Formula  Space group  System  Functional  Remark  Result  measured
rhombohedral Sb4Se3  R-3m  external pressure of 1 GPa  optPBE-vdW  without LO-TO splitting  top optical phonon 188 cm-1  -
BTaO4  F-43m  -  PBEsol  -  lowest optical phonon at the zone centre (negative if imaginary) 46.29 cm⁻¹; mean electronic relative permittivity 2.670; long-wavelength refractive index (mean over directions) 1.634; birefringence (extraordinary less ordinary index) 0.000  -
cubic Co4YMg  F-43m  -  PBEsol+SOC  -  density of states within about 0.2 eV of the Fermi level 1.300 states/eV per atom; largest spin moment on one atom 1.307 μB; largest orbital moment on one atom, in size 0.098 μB  ordered moment 1 μB (for Co, spontaneous magnetization per Co atom)
monoclinic AgKSbCl6  C2  -  WC  doubtful: it includes the strain energy of another functional's geometry  energy of formation -0.97 eV/atom  -
Ta5Ru  Cmmm  +4.5% uniaxial strain along [100]  r2SCAN+SOC  -  density of states within about 0.2 eV of the Fermi level 0.741 states/eV per atom  -
cubic V2ZnN4  Fd-3m  -  r2SCAN  -  energy of formation -0.62 eV/atom  -
rhombohedral TaLi3SSe3  R3m  -  HSE06  -  calculated band gap 3.63 eV  -
hexagonal NiCo3  P-6m2  -  PBEsol+DMFT  -  calculated band gap 0.00 eV  -
orthorhombic strontium thioaluminate  Cccm  -  LDA  doubtful: it includes the strain energy of another functional's geometry  energy of formation -1.63 eV/atom  -
cubic Cu4AuSb  F-43m  -  r2SCAN  without LO-TO splitting  top optical phonon 301 cm-1  -
LaCo  R-3m  -  PET-OMat-S (machine-learned potential)  -  volume 25.4 Å³/atom  -
rhombohedral Sr2SI2  R-3m  -  r2SCAN+D3(BJ)  -  calculated smallest direct gap 3.849 eV  -
monoclinic strontium orthosilicate  P21/m  -  AM05  -  calculated band gap 4.60 eV  -
orthorhombic Ni5Ta  Cmmm  -  vdW-DF-cx  -  calculated band gap 0.00 eV  -
Nowotny–Juza lithium zinc nitride  -  -  LDA  -  shear modulus (Hill average) 101.9 GPa; Young's modulus (Hill average) 246.4 GPa; elastic constant C11 316.0 GPa; elastic constant C12 53.25 GPa; elastic constant C44 85.97 GPa  -
MgHgBe2Te4  P3m1  on the lattice of CdHgBe2Te4  evGW0@r2SCAN  -  calculated smallest direct gap 1.846 eV  -
tetragonal ZnHgSe2  P-4m2  external pressure of 3 GPa  r2SCAN  -  mean lattice thermal conductivity at 300 K 1.399 W/(m K); lattice thermal conductivity across the c axis at 300 K 1.638 W/(m K); lattice thermal conductivity along the c axis at 300 K 0.921 W/(m K); mean lattice thermal conductivity at 300 K with a single isotope of each element 1.409 W/(m K)  -
orthorhombic Ta2ZrC  Cmmm  +2% biaxial strain parallel to (001)  LDA  -  density of states within about 0.2 eV of the Fermi level 0.535 states/eV per atom; mean Fermi velocity 3.379 10⁵ m/s; energy relative to the unstrained cell 17.05 meV/atom; mean in-plane stress, positive in tension 8.447 GPa  -
pyrite-type lead dioxide  -  sheared by +1.5% between the [110] and [001] axes  PET-MAD-S 1.6+D3(BJ) (machine-learned potential)  without LO-TO splitting  top optical phonon 554 cm-1  unstrained PbO2 (P42/mnm): highest zone-centre phonon 653 cm⁻¹ (Raman)
Cs2TiIBr4Cl  I4mm  -  PET-OMAD-S+D3(BJ) (machine-learned potential)  -  energy of formation -1.79 eV/atom  -
half-Heusler HfPdSn  F-43m  -  r2SCAN  -  lattice constant a 6.318 Å; density 10.63 g/cm³; mean distance to the nearest neighbour 2.736 Å; shortest distance from Sn to its first shell of neighbours 2.736 Å; longest distance from Sn to its first shell of neighbours 2.736 Å  a = 6.299 Å (diffraction)
tetragonal Ga2NbTiAs2  P4mm  -  HSE06  -  volume 16.8 Å³/atom  -
NbIr3  Pm-3m  +3% uniaxial strain along [111]  HSE06  -  volume 14.9 Å³/atom  unstrained NbIr3 (Pm-3m): volume 14.72 Å³/atom (diffraction)
cubic BiOsNb  F-43m  using the NbOsSb cell parameters  HSE12  -  calculated smallest direct gap 2.414 eV  -